Calculated properties

1. Pt-In compound Pt₃In in I4/mmm: HSE12s bulk modulus B0 213 GPa
2. ordered Ga₂SiTe₀.₅Se₀.₅ in I4̄, at 2 GPa: HSE12 calculated energy band gap 1.6 eV
3. titanium tantalum niobium carbide Ti₂Ta₂Nb₂C₃ in C2/m, +1.5% uniaxial strain along [100], other dimensions held: DFT-r2SCAN density of states within about 0.2 eV of the Fermi energy 0.526 states/eV per atom, ΔE vs. the undeformed cell 3.099 meV per atom, axial stress under uniaxial loading (tensile positive) 4.952 GPa
4. Hf2Si3Ge in Amm2: BEEF-vdW (remark: doubtful: it includes the strain energy of another functional's geometry) enthalpy of formation -0.5 eV/atom
5. Ir-Sn compound Ir₅Sn₂ in P4/mmm: DFT-PBEsol (remark: without LO-TO splitting) top zone-centre optical mode 214 cm-1
6. Na₂BiSbO₄ in C2: r2SCAN+D3(BJ) calculated energy band gap 1.5 eV
7. cesium silver cadmium selenide CsAgCdSe₂ in I4̄m2: DFT-HSE06 calculated energy band gap 1.7 eV
8. cubic CaTiO3 in Pm-3m: HSEsol threshold energy for strong absorption (10 per micrometer) 4.126 eV, optical reflectance for 589 nm light 14.43 %, n at 589 nm 2.225, extinction coefficient k at 589 nm 0.000, n at 193 nm 2.105, extinction coefficient k at 193 nm 1.500; vs experiment: CaTiO3 (perovskite, Pnma): refractive index = 2.34 (at 589 nm)
9. copper tin antimonide Cu₂SnSb in P6̄m2: TPSS V/N 19 Å^3/atom
10. Mg-Co-Ga compound Mg₂Co₃Ga in R3̄m: optB88-vdW+SOC calculated energy band gap 0.0 eV
11. C₂HgN₂Se₂ in P2₁/c, -3% uniaxial strain along [010], other dimensions held: HSEsol calculated Eg (direct) 3.269 eV
12. Pt-Co-Ru-Al compound Pt₂CoRu₅Al₈ in I4/mmm, +1% biaxial strain in the (100) plane: CHGNet 0.3.0 (machine-learned potential) ΔE vs. the undeformed cell 1.742 meV per atom, average in-plane stress (tensile positive) 2.045 GPa
13. ordered In₀.₇₅Al₀.₂₅Sb in P4/mmm: DFT-r2SCAN (remark: doubtful) density of states within about 0.2 eV of the Fermi energy 0.515 states/eV per atom
14. manganese rhodium germanide MnRh₂Ge₄ in P4/mmm: DFT-r2SCAN enthalpy of formation -0.1 eV/atom
15. Zr₄HfSiN₂ in P6̄m2: mBEEF calculated energy band gap 0.0 eV
16. Li₂PbPH in Cmcm: SevenNet-0 (machine-learned potential) (remark: doubtful: it relaxed to a cell whose proportions differ from the given one's by over 8%) V/N 16 Å^3/atom
17. magnesium cadmium zinc selenide MgCdZnSe₃ in P6₃mc, at 1.5 GPa: GW (G₀W₀@HSE06) calculated Eg (direct) 2.690 eV, 50th-percentile optical transition energy 7.229 eV
18. CoNiSi4 in Pmmn, -3% biaxial strain in the (100) plane: DFT-PBEsol density of states within about 0.4 eV of the Fermi energy 0.195 states/eV per atom, ΔE vs. the undeformed cell 25.99 meV per atom, average in-plane stress (tensile positive) -11.87 GPa
19. Ta-Ru-Co compound TaRu₂Co in Pmm2: DFT-HSE06 V/N 13 Å^3/atom
20. HfSn3O8 in Cmmm, -1.5% biaxial strain in the (100) plane: PBE0@PBE calculated Eg (direct) 4.647 eV
21. SrTiSb2 in R-3m: optB88-vdW calculated energy band gap 0.0 eV
22. W in I4/mmm: DFT-PBEsol V/N 16 Å^3/atom; vs experiment: W (Im-3m): volume = 15.85 Å³/atom (diffraction)
23. VHfS4 in I-4, spins alternating (101) planes: MS-B86bl calculated energy band gap 0.3 eV
24. C₈H₂₀Cl₄Se₂Sn in P2₁/c, at 1 GPa: rVV10 electron effective mass 1.61 m_0